Simulation summary

AlPtRuTi in I-4m2, No. 119
functional: HISS
volume: 14 Å³/atom

Cl8GeSi3 in Pm, No. 6
functional: rVV10
volume: 28 Å³/atom

AlBaCu2 in R-3m, No. 166, ε_[0001] = +0.75%, uniaxial
functional: PBEsol
volume: 22 Å³/atom

hexagonal cadmium selenide, P = 4 GPa
functional: PBEsol+D3
volume: 26 Å³/atom
experimental value: CdSe (P63mc) at ambient pressure: volume 28.05 Å³/atom (diffraction)

Mo2PdTi3 in P4/mmm, No. 123
functional: PBEsol
volume: 15 Å³/atom

AuTa2 in Fmmm, No. 69
functional: HSE06
volume: 18 Å³/atom

HfN3TiV in P3m1, No. 156, biaxial ε∥ = -0.8%, (0001) plane
functional: PET-OMat-S (machine-learned potential)
volume: 10 Å³/atom

CaCu2ScTa in I-4m2, No. 119
functional: optB88-vdW
remark: doubtful: it relaxed to a cell whose proportions differ from the given one's by over 8%
volume: 20 Å³/atom

Ca2CoNPt in P4/mmm, No. 123
functional: r2SCAN
volume: 17 Å³/atom

Li3ScPd4 in Im-3m
functional: LDA
volume: 13 Å³/atom

MnIrCoGe in F-43m, at 3 GPa
functional: PBEsol
volume: 13 Å³/atom

Al4MoW in Cmmm, No. 65
functional: r2SCAN+SOC
volume: 15 Å³/atom

CaHgO2 in R-3m, +1.5% uniaxial strain along [11-20]
functional: r2SCAN
volume: 18 Å³/atom

corundum-type indium sulfide, biaxial ε∥ = +1%, (10-10) plane
functional: PBEsol
volume: 22 Å³/atom
experimental value: unstrained In2S3 (R-3c): volume 21.83 Å³/atom (diffraction)

C6PbSi5 in P31m, No. 157
functional: PET-MAD-S 1.6 (machine-learned potential)
volume: 11 Å³/atom

CaO6Pb2Pt in Cmmm, No. 65, P = 5 GPa
functional: PET-OMat-S (machine-learned potential)
volume: 14 Å³/atom